{"compound": "CeAgCd2", "space_group": "Fm-3m", "method": "SevenNet-0 (machine-learned potential)", "volume per atom [Å³/atom]": 24}
{"compound": "VAg3Sc3Te8", "space_group": "#166", "method": "DFT (PBEsol)", "volume per atom [Å³/atom]": 26}
{"compound": "Ir3UB2", "space_group": "#191", "method": "DFT (r2SCAN)", "volume per atom [Å³/atom]": 14, "measured": "volume 13.24 Å³/atom (diffraction)"}
{"compound": "NiSiP2", "space_group": "#115", "system": "(001) in-plane biaxial strain of -1%", "method": "DFT (r2SCAN)", "volume per atom [Å³/atom]": 16}
{"compound": "MgAg2GeS2Se2", "space_group": "#42", "method": "DFT (PBEsol)", "volume per atom [Å³/atom]": 23}
{"compound": "Ba4CrCuF12", "space_group": "C2/m", "method": "SevenNet-l3i5 (machine-learned potential)", "volume per atom [Å³/atom]": 17}
{"compound": "HfBi12O20", "space_group": "#197", "method": "DFT (r2SCAN)", "volume per atom [Å³/atom]": 16}
{"compound": "Sr3BaO3", "space_group": "#44", "system": "(001) in-plane biaxial strain of +0.5%", "method": "hybrid DFT (HSE06)", "volume per atom [Å³/atom]": 28}
{"compound": "InAuCoSb", "space_group": "#2", "method": "PET-OMat-S (machine-learned potential)", "volume per atom [Å³/atom]": 20}
{"compound": "CdIn2SiO6", "space_group": "R-3", "method": "SevenNet-0 (machine-learned potential)", "volume per atom [Å³/atom]": 12}
{"compound": "InB3P3As", "space_group": "#8", "method": "PET-OMat-S (machine-learned potential)", "volume per atom [Å³/atom]": 16}
{"compound": "osmium tetrachloride", "space_group": "#65", "method": "BEEF-vdW", "volume per atom [Å³/atom]": 27}